DFT results

orthorhombic ordered Mg0.25Cd0.75Se0.5Te0.5 (Cmm2, #35) by PET-OMat-S (machine-learned potential) (remark: without LO-TO splitting) → highest zone-center phonon frequency 256 cm⁻¹
monoclinic BaIn2TeSe3 (C2, #5), biaxially strained by -3% in the (100) plane by DFT (r2SCAN) (remark: without LO-TO splitting) → highest zone-center phonon frequency 232 cm⁻¹
Lu2PtPd (Fm-3m) by DFT (r2SCAN) (remark: without LO-TO splitting) → highest zone-center phonon frequency 130 cm⁻¹
AgBSe2 (I-42d) by DFT-PBEsol (remark: without LO-TO splitting) → highest zone-center phonon frequency 579 cm⁻¹
monoclinic Li6YLuP4 (C2/m, #12), keeping the Li6YLuAs4 lattice by PET-OMAD-S (machine-learned potential) (remark: without LO-TO splitting) → highest zone-center phonon frequency 450 cm⁻¹
monoclinic Zr6ScGa2P3 (C2/m, #12) by hybrid DFT (HSE06) (remark: without LO-TO splitting) → highest zone-center phonon frequency 432 cm⁻¹
tetragonal YPd2Ge2 (I4/mmm, #139), under uniaxial strain of +1% in the [100] direction, other dimensions fixed by DFT-PBEsol (remark: without LO-TO splitting) → highest zone-center phonon frequency 264 cm⁻¹
hexagonal NbIrCo (P63/mmc, #194) by DFT-PBEsol (remark: without LO-TO splitting) → highest zone-center phonon frequency 255 cm⁻¹
monoclinic NaO2Cl (C2/c, #15) by DFT (r2SCAN) (remark: without LO-TO splitting) → highest zone-center phonon frequency 842 cm⁻¹
hexagonal ZrNbSiC (P63mc, #186) by DFT-PBEsol (remark: without LO-TO splitting) → highest zone-center phonon frequency 607 cm⁻¹
monoclinic LiS8 (C2/m, #12) by HSE06+D3(BJ) (remark: without LO-TO splitting) → highest zone-center phonon frequency 741 cm⁻¹
monoclinic Rb2SnCd2Te4 (C2/m, #12) by PET-OMAD-S (machine-learned potential) (remark: without LO-TO splitting) → highest zone-center phonon frequency 162 cm⁻¹
tetragonal Zr2VC2N (I4/mmm, #139) by MACE-MPA-0 (machine-learned potential) (remark: without LO-TO splitting) → highest zone-center phonon frequency 671 cm⁻¹
trigonal Ga6NP4As (P3m1, #156) by PET-OMAD-S (machine-learned potential) (remark: without LO-TO splitting) → highest zone-center phonon frequency 566 cm⁻¹
Sc2Zr2CoNiZn2 (I4mm), at 2 GPa by DFT-PBEsol (remark: without LO-TO splitting) → highest zone-center phonon frequency 263 cm⁻¹
trigonal Cs2BaMnBr6 (P-3m1, #164), keeping the Cs2SrMnBr6 lattice by hybrid DFT (HSE06) (remark: without LO-TO splitting) → highest zone-center phonon frequency 189 cm⁻¹
orthorhombic La4NiIn3 (Pmm2, #25) by PET-OMat-S (machine-learned potential) (remark: without LO-TO splitting) → highest zone-center phonon frequency 156 cm⁻¹
rhombohedral In4NAs2Bi (R3m, #160), keeping the In4NAs2Sb lattice by DFT (r2SCAN) (remark: without LO-TO splitting) → highest zone-center phonon frequency 523 cm⁻¹
cubic Ta2MnRu (Fm-3m, #225) by HSE12 (remark: without LO-TO splitting) → highest zone-center phonon frequency 283 cm⁻¹
rhombohedral CaCdO2 (R-3m, #166) by DFT (LDA) (remark: without LO-TO splitting) → highest zone-center phonon frequency 468 cm⁻¹
In4GaAs5 (Imm2), -2% uniaxial strain along [100] by DFT-PBEsol (remark: without LO-TO splitting) → highest zone-center phonon frequency 245 cm⁻¹ [experimental value: unstrained In0.8Ga0.2As (alloy, F-43m): highest zone-centre phonon = 250 cm⁻¹ (far-infrared reflectivity)]
cubic Pd3In (Pm-3m, #221), uniaxial [110] strain of -1.6% by DFT-PBEsol (remark: without LO-TO splitting) → highest zone-center phonon frequency 210 cm⁻¹
γ-TiCu (P4/nmm, #129), biaxially strained by +2.4% in the (100) plane by EAM (force field) (remark: without LO-TO splitting) → highest zone-center phonon frequency 264 cm⁻¹
cubic MgScCu2 (Fm-3m, #225), biaxially strained by -2% in the (111) plane by hybrid DFT (HSE06) (remark: without LO-TO splitting) → highest zone-center phonon frequency 284 cm⁻¹
L10 CoPt (P4/mmm, #123) by EAM (force field) (remark: without LO-TO splitting) → highest zone-center phonon frequency 245 cm⁻¹
monoclinic Zn2HfO4 (C2/m, #12), biaxially strained by -0.5% in the (010) plane by MACE-MPA-0+D3(BJ) (machine-learned potential) (remark: without LO-TO splitting) → highest zone-center phonon frequency 716 cm⁻¹
orthorhombic aluminum sulfide (Pbcn, #60), keeping the Ga2S3 lattice by MACE-MPA-0 (machine-learned potential) (remark: doubtful: it relaxed to a cell whose proportions differ from the given one's by over 8%; without LO-TO splitting) → highest zone-center phonon frequency 431 cm⁻¹
hexagonal BaPtAs (P-6m2, #187) by DFT (r2SCAN) (remark: without LO-TO splitting) → highest zone-center phonon frequency 191 cm⁻¹
Ni2CuGa (P4/mmm), +4.5% shear strain between [110] and [001] by DFT (r2SCAN) (remark: without LO-TO splitting) → highest zone-center phonon frequency 289 cm⁻¹
rhombohedral TaNb2Au6 (R-3m, #166) by DFT-PBEsol (remark: without LO-TO splitting) → highest zone-center phonon frequency 190 cm⁻¹
monoclinic CuHg2AlTe4 (Cm, #8) by DFT-PBEsol (remark: without LO-TO splitting) → highest zone-center phonon frequency 305 cm⁻¹
In3GaP2Sb2 (Cm), at 1 GPa by MACE-MPA-0 (machine-learned potential) (remark: without LO-TO splitting) → highest zone-center phonon frequency 314 cm⁻¹